Simulation summary

| Formula | Symmetry | System | Functional | Theoretical E$_g$ [eV] | experiment |
|---|---|---|---|---|---|
| trigonal Si$_2$SbAs$_3$O$_{14}$ | P3, #143 | - | HSEsol | 4.39 | - |
| (1 0 0) tetragonal Sr$_2$TiSnO$_6$ surface | I4/m, #87 | 5.6 Å slab | HSEsol | 4.54 | - |
| orthorhombic Hf$_2$ZrTiN$_4$Br$_4$ | Fmm2, #42 | - | PBE+D3(BJ) | 1.39 | - |
| In4TeSeS2 | Pm | - | HSE06@PBE | 1.22 | - |
| monoclinic TiZrO$_4$ | P2$_1$/c, #14 | - | B3LYP | 3.99 | TiZrO4 (alloy, Pbcn): band gap = 3.65 eV (diffuse reflectance at room temperature) |
| hexagonal WSi2 | P6222 | (0001) surface, 11.0 Å film | revTPSS | 0.00 | WSi2 (hexagonal, P6222): band gap = 0.4 eV (film, thermal gap from intrinsic region above 800 K, metastable phase, sheet resistivity vs temperature) |
| Mg4ZnO5 | C2/m | (100) surface, 12.9 Å film | DFT-PBEsol | 0.26 | - |
| (11$\bar{2}$0) trigonal SrCdSnH$_2$ surface | P3m1, #156 | 11.9 Å slab | DFT (LDA) | 0.32 | - |